Computed values

With GW (G0W0 from r2SCAN), we obtain for Ag₂CdSnSTe₃ (Cm) (-2% axial strain in the [010] direction) a calculated smallest direct gap of 0.545 eV.
With DFT-PBEsol, we obtain for ordered Mg₀.₂Hg₀.₈S₀.₈Se₀.₂ (R3m) a shear modulus (Hill average) of 15.46 GPa, a Young's modulus (Hill average) of 42.56 GPa, an elastic constant C11 of 81.16 GPa, an elastic constant C12 of 51.65 GPa, an elastic constant C13 of 40.96 GPa and an elastic constant C33 of 86.18 GPa.
Calculations on Ti2AlC (R-3m) with TM yield a density of states within about 0.2 eV of the Fermi level of 0.353 states/eV per atom, a mean Fermi velocity of 3.928 10⁵ m/s, a Drude plasma energy (mean over directions) of 3.601 eV, a Drude plasma energy (in the basal plane) of 4.191 eV, a Drude plasma energy (along c) of 1.945 eV and a resistivity times mean free path, ρλ (mean over directions) of 17.65 10⁻¹⁶ Ω m².
With DFT-PBEsol, we obtain for TiMo2Al2 (P4/mbm) an elastic constant C33 of 306.7 GPa, an elastic constant C44 of 126.5 GPa, a Poisson's ratio (Hill average) of 0.243, a longitudinal speed of sound in a polycrystal of 7.101 km/s, a transverse speed of sound in a polycrystal of 4.139 km/s and an elastic Debye temperature of 551.3 K.
With PBEsol+U, we obtain for Be₂PbZnTe₄ (P3m1) (remark: doubtful: the gap is so narrow that the bands may be inverted) a hole mass (harmonic mean over directions) of 0.401 m_e.
Calculations on ZrAuAl (P63/mmc) (+1.5% uniaxial strain along [11-20]) with PET-OMAD-S (machine-learned potential) yield a lowest optical phonon at the zone centre (negative if imaginary) of -41.63 cm⁻¹.
Calculations on ordered Ba₀.₅Ca₀.₅GeO₃ (Fm3̄m) (lattice parameters set to BaSrGe₂O₆ values) with MACE-MPA-0 (machine-learned potential) yield a lowest optical phonon at the zone centre (negative if imaginary) of -140.4 cm⁻¹.
With HSE12+SOC, we obtain for Ir₂PdGa₃ (P4/mmm) a calculated band gap of 0.00 eV.
With DFT-r2SCAN, we obtain for Y₂CN₂O₂ (P6₃/mmc) (+1.5% axial strain in the [0001] direction) a lattice constant a of 3.690 Å, a lattice constant c of 16.61 Å, a density of 4.234 g/cm³, a mean distance to the nearest neighbour of 1.795 Å, a shortest distance from O to its first shell of neighbours of 2.219 Å and a longest distance from O to its first shell of neighbours of 2.331 Å.
Calculations on HfGeO₄ (hafnium germanate) (Cmmm) with WC yield a volume of 11.1 Å³ per atom. In experiments on HfGeO4 (I41/a), the volume is 10.34 Å³/atom (diffraction).
With DFT-r2SCAN, we obtain for chalcopyrite CuTlSe₂ (lattice parameters set to CuInSe₂ values) a mean distance to the nearest neighbour of 2.450 Å and a mean distance from the Tl site to its 4 nearest neighbours of 2.682 Å.
With PET-OMAD-S (machine-learned potential), we obtain for SnHfSi₂O₈ (C2/m) a bulk modulus of 244 GPa.
With DFT-PBEsol, we obtain for Ni₃SnN (Pm3̄m) (under biaxial strain of -3% in the (111) plane) a lowest optical phonon at the zone centre (negative if imaginary) of -86.42 cm⁻¹.
With MACE-MPA-0 (machine-learned potential), we obtain for MgGaAsO (Pca21) a volume of 17.4 Å³ per atom.
With SevenNet-0 (machine-learned potential), we obtain for Ga5PAsSb3 (R3m) a lowest optical phonon at the zone centre (negative if imaginary) of 28.67 cm⁻¹.
Calculations on RbK2NaBr4 (P2/m) (+3% biaxial strain in the (001) plane, other dimensions held) with MACE-MPA-0 (machine-learned potential) yield an energy relative to the unstrained cell of 5.870 meV/atom and a mean in-plane stress, positive in tension of 0.777 GPa.
With rSCAN, we obtain for BaSrCa₂Sb₂O (I4mm) a formation energy of -1.89 eV per atom.
With DFT-PBEsol, we obtain for Au₂ZnSiS₄ (Pmn2₁) a calculated smallest direct gap of 1.425 eV.
With rev-vdW-DF2, we obtain for In3Al2P5 (I-4m2) a formation energy of -0.36 eV per atom.
Calculations on CaIn₂O₄ (calcium indate) (Cmcm) with DFT-PBEsol yield a static dielectric constant of 21.8.
With v2-sregTM, we obtain for SrCuGaN (P4/nmm) a calculated band gap of 0.00 eV.
With DFT-HSE06, we obtain for L10 AuCu (+1% axial strain in the [110] direction) (remark: without LO-TO splitting) a highest zone-center phonon of 186 cm⁻¹.
With DFT-r2SCAN, we obtain for Ca2AuP (Fm-3m) (on the lattice of Ba2AuP) a mean distance to the nearest neighbour of 3.411 Å and a mean distance from the Ca site to its 8 nearest neighbours of 3.411 Å.
With DFT-PBEsol, we obtain for ZrTi2VN4 (R3m) a density of states within about 0.2 eV of the Fermi level of 0.488 states/eV per atom, a shear modulus (Hill average) of 178.6 GPa, a Young's modulus (Hill average) of 445.9 GPa, an elastic constant C11 of 509.3 GPa, an elastic constant C12 of 161.9 GPa and an elastic constant C13 of 204.7 GPa.